At the rev-vdW-DF2 level, POCl (P4/nmm, tetragonal) shows a volume of 14.5 Å³ per atom. At the r2SCAN+SOC level, MoAgZn₂ (P4/mmm, tetragonal) shows a volume of 15.0 Å³ per atom. According to DFT-PBEsol, AlVO₄ (aluminium vanadate) (Cmcm, orthorhombic) has a volume of 10.8 Å³ per atom. At the DFT-PBEsol level, NbPd₂ (I4/mmm, tetragonal) shows a volume of 15.6 Å³ per atom. According to PET-MAD-S 1.6+D3(BJ) (machine-learned potential), Ga₂BAs₃ (I4̄m2, tetragonal) ((001)-plane biaxial strain: +1.5%) has a volume of 19.5 Å³ per atom. According to PET-OMAD-S (machine-learned potential), CrB-type vanadium monoboride (uniaxially strained by -0.8% along [010]) has a volume of 8.8 Å³ per atom. Measurements on unstrained VB (Cmcm) find a volume of 9.43 Å³/atom (diffraction). According to TPSS, ScZn₂Ga (P4/mmm, tetragonal) has a volume of 16.2 Å³ per atom. At the optB88-vdW level, Li₃Nb₂BiO₉ (P3̄m1, trigonal) shows a volume of 13.2 Å³ per atom. According to DFT (LDA), Ga₂SeI₄ (I4/mmm, tetragonal) has a volume of 32.6 Å³ per atom. According to r2SCAN+rVV10, TaNiCu₄ (F4̄3m, cubic) has a volume of 12.2 Å³ per atom. At the DFT-PBEsol level, Hg₆SeTe₅ (P3m1, trigonal) shows a volume of 33.6 Å³ per atom. According to DFT-PBEsol, LiIrSe₂ (P3̄m1, trigonal) has a volume of 17.7 Å³ per atom. At the DFT-r2SCAN level, ordered SnZnS₁.₅Se₀.₅ (P3m1, trigonal) shows a volume of 27.2 Å³ per atom. At the DFT-PBEsol level, Ta₅W (P1̄, triclinic) shows a volume of 17.3 Å³ per atom. At the rigid-ion Morse (force field) level, ordered Sr₀.₅Ca₀.₅O (R3̄m, rhombohedral) ((112̄0)-plane biaxial strain: -3%) shows a volume of 14.7 Å³ per atom. According to SG4, Nb₂TaMo (C2/m, monoclinic) has a volume of 16.9 Å³ per atom.